Computed values

At the MACE-MPA-0 (machine-learned potential) level, NiPbS2 (P-3m1, #164) (remark: doubtful: it relaxed to a cell whose proportions differ from the given one's by over 8%; without LO-TO splitting) shows a top zone-centre optical mode of 227 cm⁻¹.
At the DFT (PBEsol) level, Zr2CN (P4/mmm, #123) (-3% [001] uniaxial strain) (remark: without LO-TO splitting) shows a top zone-centre optical mode of 603 cm⁻¹.
At the EAM (force field) level, Co2Ag3Cu11 (P3m1, #156) (remark: without LO-TO splitting) shows a top zone-centre optical mode of 274 cm⁻¹.
According to DFT (PBEsol), K3TaO8 (I-42m) (+0.75% biaxial strain in the (001) plane) (remark: without LO-TO splitting) has a top zone-centre optical mode of 899 cm⁻¹. In experiments on unstrained K3TaO8 (I-42m), the highest zone-centre phonon is 833 cm⁻¹ (powder, room-temperature Raman).
At the DFT (PBEsol) level, Na2AlBC2 (P-6m2) (at 2 GPa) (remark: without LO-TO splitting) shows a top zone-centre optical mode of 973 cm⁻¹.
According to CHGNet 0.3.0 (machine-learned potential), Ti2MnFe (P4/mmm, #123) ((001)-plane biaxial strain: +0.75%) (remark: without LO-TO splitting) has a top zone-centre optical mode of 273 cm⁻¹.
At the vdW-DF-cx level, 2H-tin(IV) sulfide ((0001)-plane biaxial strain: +1%) (remark: without LO-TO splitting) shows a top zone-centre optical mode of 324 cm⁻¹. Measurements on unstrained SnS2 (P-3m1) find a highest zone-centre phonon of 339 cm⁻¹ (single crystal, room-temperature far-infrared reflectivity).
According to PET-OMat-S (machine-learned potential), Pb3Zr2S7 (I4/mmm, #139) (remark: without LO-TO splitting) has a top zone-centre optical mode of 364 cm⁻¹.